{"formula": "TiHfN2Cl2", "sg": "P21/m", "xc": "PET-MAD-S 1.6+D3(BJ) (machine-learned potential)", "bulk modulus [GPa]": 47}
{"formula": "WVC2", "sg": "Pmm2", "xc": "MACE-MPA-0 (machine-learned potential)", "bulk modulus [GPa]": 398}
{"formula": "AgKSiO3", "sg": "C2/c", "xc": "MACE-MPA-0 (machine-learned potential)", "bulk modulus [GPa]": 37}
{"formula": "SnGeSi4O12", "sg": "C2", "xc": "rigid-ion Morse (force field)", "bulk modulus [GPa]": 30}
{"formula": "spinel CdCr2Se4", "sg": "Fd-3m", "xc": "GGA-PBEsol", "bulk modulus [GPa]": 76, "lab value": "bulk modulus = 81 GPa (powder, 300 K, synchrotron XRD in helium)"}
{"formula": "K5AuSb2", "sg": "R-3m", "xc": "GGA-PBE", "bulk modulus [GPa]": 17}
{"formula": "cesium potassium scandium hydride (Cs2KScH6)", "sg": "Fm-3m", "xc": "GGA-PBE", "bulk modulus [GPa]": 17}
{"formula": "ZrHfSSe3", "sg": "Pm", "xc": "PBE+D3(BJ)", "bulk modulus [GPa]": 37}